Calculated properties

Within r²SCAN+rVV10, Br<sub>3</sub>Ca<sub>3</sub>NaS<sub>2</sub> (P3m1) is found to have a calculated band gap of 2.09 eV.

Within r²SCAN+U, Fe<sub>5</sub>K<sub>3</sub>O<sub>10</sub> (Cm) is found to have a calculated band gap of 0.79 eV.

Within r²SCAN+rVV10, Li7Co2F11 (P-1) (remark: the magnetic order is undecided) is found to have a net moment of 0.30 μB per atom.

Within DFT (r2SCAN), As<sub>6</sub>Sm<sub>2</sub>Zn<sub>5</sub> (P3m1) is found to have a density of 6.12 g/cm³ and a states at Fermi level of 0.339 per eV per atom.

Within DFT (PBE), LiSbSr (P-62m) is found to have a net moment of 0.00 μB per atom.

C<sub>2</sub>FO<sub>4</sub>Rb (P4/mbm) was studied in DFT (r2SCAN), where its energy of formation equals -1.70 eV per atom.

Os3As2P4 (Pnnm) was studied in DFT (r2SCAN), where its shear modulus equals 157 GPa and its Young's modulus equals 376 GPa.

Within DFT (r2SCAN), Sn<sub>3</sub>Zr<sub>5</sub> (P6<sub>3</sub>/mcm) is found to have a calculated band gap of 0.00 eV. Experiment gives it a band gap of 0 eV (a metal, no gap).

Within DFT (r2SCAN), MoO<sub>4</sub>Tl (I4<sub>1</sub>/a) (no spin) is found to have a volume of 14.0 Å³ per atom.

Within DFT (r2SCAN), AlB<sub>2</sub>C<sub>2</sub>Sc<sub>2</sub>Si (P3m1) is found to have a bulk modulus of 176 GPa.

Within r²SCAN+U+rVV10, Cl<sub>2</sub>Fe (Pnnm) is found to have a calculated least direct gap of 3.28 eV.

Within DFT (r2SCAN), Cs<sub>3</sub>IO<sub>4</sub> (I-43m) is found to have an energy of formation of -0.97 eV per atom.

CoMnO<sub>6</sub>Sr<sub>2</sub> (Fm-3m) was studied in r²SCAN+U, where its density equals 5.63 g/cm³, its energy above competing phases equals 62 meV/atom and its states at Fermi level equals 0.41 per eV per atom.

BN (F-43m) was studied in the RPA on two polymorphs (on PBEsol's orbitals), where its energy above the other structure by the RPA equals -14 meV per atom.

Ba<sub>2</sub>P<sub>2</sub>STh (P6<sub>3</sub>/mmc) was studied in r²SCAN+rVV10, where its shear modulus equals 34.1 GPa and its Young's modulus equals 86.2 GPa.

Cl<sub>2</sub>ISb (P2<sub>1</sub>/m) was studied in rev-vdW-DF2, where its energy of formation equals -0.76 eV per atom.

Within DFT (r2SCAN), ordered Ba<sub>1.5</sub>Ca<sub>0.5</sub>SiO<sub>4</sub> (P-3m1) is found to have a volume of 15.2 Å³ per atom.

Ag<sub>3</sub>RbTe<sub>2</sub> (P-1) was studied in r²SCAN+rVV10, where its volume equals 28.1 Å³ per atom. When Ag3RbTe2 (C2/m) is measured, the volume is 28.47 Å³/atom (diffraction).

CsCu3O2 (P-3m1) was studied in r²SCAN+rVV10, where its net moment equals 0.00 μB per atom.

Within HSEsol, HgKP (P6<sub>3</sub>/mmc) is found to have a density of 5.56 g/cm³.

Na<sub>2</sub>O<sub>6</sub>TcW (P2<sub>1</sub>/c) was studied in hybrid DFT (HSE06), where its band gap by HSE06 equals 1.18 eV.

Na3Ag2Au7 (R-3m) was studied in DFT (r2SCAN), where its energy of formation equals -0.28 eV per atom.

LiTlPdF6 (P-31c) was studied in DFT (r2SCAN), where its density equals 6.20 g/cm³, its energy above competing phases equals 42 meV/atom and its cohesive energy equals 3.50 eV/atom.

Within DFT (PBE), As<sub>2</sub>Na<sub>4</sub>O<sub>3</sub>Si<sub>2</sub> (P321) is found to have a volume of 19.1 Å³ per atom.